{"formula": "Pd3Au3Cu2", "sg": "Immm", "case": "(100) surface, 9.8 Å film", "xc": "vdW-DF3-opt2", "calculated band gap [eV]": 0.00}
{"formula": "Pt7Cu4 (0 1 0)", "sg": "P-1, #2", "case": "13.8 Å thin film", "xc": "HSE06 hybrid DFT", "calculated band gap [eV]": 0.00}
{"formula": "NbAlC (1 1 0)", "sg": "P4/nmm, #129", "case": "11.1 Å thin film", "xc": "HSE06 hybrid DFT", "calculated band gap [eV]": 0.00}
{"formula": "Cs2In2As2S", "case": "film, in (110) orientation,, slab thickness of about 12 Å, indexed in the ordered cell, Cs atoms nearest the surface replaced with Rb", "xc": "HSE12", "calculated band gap [eV]": 1.91}
{"formula": "η-Mn3N2", "xc": "HSEsol", "remark": "not the ground state", "calculated band gap [eV]": 0.00}
{"formula": "Sc4Pt2CuCd", "sg": "C2/m", "xc": "r²SCAN+SOC", "calculated band gap [eV]": 0.00}
{"formula": "NbMoN2", "sg": "P6_3/mmc, #194", "xc": "HSE06 hybrid DFT", "calculated band gap [eV]": 0.00}
{"formula": "CuWO4", "sg": "P21/c", "case": "(001) surface, 5.3 Å film", "experiment": "bulk CuWO4 (triclinic, wolframite-related, P-1): band gap = 2.3 eV (300 K, optical absorption)", "xc": "HSE06 hybrid DFT", "remark": "not the ground state", "calculated band gap [eV]": 3.37}
{"formula": "Bi2Te2Se", "sg": "P21/m", "case": "(010) surface, 10.8 Å film", "experiment": "bulk Bi2Te2Se (R-3m): band gap = 0.3 eV", "xc": "HSE06 hybrid DFT", "remark": "doubtful: the cell's symmetry or starting geometry may have kept it from a lower structure", "calculated band gap [eV]": 0.71}
{"formula": "Ba2Sc2Au2Te3Se3", "sg": "Pm", "xc": "N12-SX", "calculated band gap [eV]": 1.11}
{"formula": "Sc3Ag3Te4Se2", "sg": "C2/m, #12", "xc": "HSE06 hybrid DFT", "calculated band gap [eV]": 1.09}
{"formula": "Lu3TeSe2H3", "sg": "R32, #155", "xc": "DSH", "calculated band gap [eV]": 2.32}
{"formula": "Ni5Cu4", "sg": "I4/mmm", "case": "(001) surface, 3.5 Å film", "xc": "DFT (PBEsol)", "calculated band gap [eV]": 0.00}
{"formula": "V4N3 (1 0 0)", "sg": "I4/mmm, #139", "case": "6.1 Å thin film", "xc": "HSE06 hybrid DFT", "calculated band gap [eV]": 0.00}
{"formula": "Ga3AlN2P2", "sg": "Cm", "xc": "DFT-LDA", "calculated band gap [eV]": 0.00}
{"formula": "Ba3Au", "sg": "Cmcm", "case": "(110) surface, 12.6 Å film", "xc": "HSE06 hybrid DFT", "calculated band gap [eV]": 0.00}
{"formula": "HfAgGe2 (1 0 1)", "sg": "P4/nmm, #129", "case": "10.7 Å thin film", "xc": "HISS", "calculated band gap [eV]": 0.00}
{"formula": "ordered In0.2Al0.8P", "sg": "I-4, #82", "xc": "HISS", "calculated band gap [eV]": 2.67}
{"formula": "V2CoRu", "sg": "P4/mmm", "xc": "HSEsol", "calculated band gap [eV]": 0.00}
{"formula": "Cr4FeIr4", "sg": "Imm2, #44", "xc": "mBEEF", "calculated band gap [eV]": 0.00}
{"formula": "V5Sn (1 0 0)", "sg": "Cmmm, #65", "case": "8.7 Å thin film", "xc": "HSE06 hybrid DFT", "calculated band gap [eV]": 0.00}
{"formula": "LiYCu2P2 (10-10)", "sg": "P-3m1, #164", "case": "3.4 Å thin film", "xc": "HISS", "remark": "doubtful", "calculated band gap [eV]": 0.26}
{"formula": "tetragonal scheelite BiVO4", "sg": "I41/a", "case": "(101) surface, 9.3 Å film", "xc": "DFT-LDA", "calculated band gap [eV]": 2.56}
{"formula": "Ag2CuPS4 (1 0 0)", "sg": "I-4, #82", "case": "5.5 Å thin film", "xc": "HSE06 hybrid DFT", "calculated band gap [eV]": 2.92}
{"formula": "B2PSb", "sg": "R3m", "case": "(11-20) surface, 5.2 Å film", "xc": "HSE06 hybrid DFT", "calculated band gap [eV]": 0.00}
{"formula": "ordered In0.25Ga0.5Al0.25P (11-20)", "sg": "P3m1, #156", "case": "3.9 Å thin film", "xc": "HSE06 hybrid DFT", "calculated band gap [eV]": 2.76}
{"formula": "MnFe3 (0001)", "sg": "P6_3/mmc, #194", "case": "3.9 Å thin film", "xc": "HSE06 hybrid DFT", "calculated band gap [eV]": 0.00}
{"formula": "Co3PtNi2", "sg": "C2/m", "case": "(110) surface, 9.7 Å film", "xc": "HSE12s", "calculated band gap [eV]": 0.00}
{"formula": "Ag6ZnSn2 (1 1 0)", "sg": "Immm, #71", "case": "11.4 Å thin film", "xc": "DFT (PBEsol)", "calculated band gap [eV]": 0.00}
{"formula": "Rh2AgCu3", "sg": "P4/mmm", "xc": "HSE06 hybrid DFT", "calculated band gap [eV]": 0.00}
{"formula": "K2MgCoH6 (11-20)", "sg": "P-3m1, #164", "case": "5.7 Å thin film", "xc": "HSE06 hybrid DFT", "calculated band gap [eV]": 0.00}
{"formula": "Au5Sn4 (1 0 1)", "sg": "I4/m, #87", "case": "11.3 Å thin film", "xc": "HSE06 hybrid DFT", "calculated band gap [eV]": 0.00}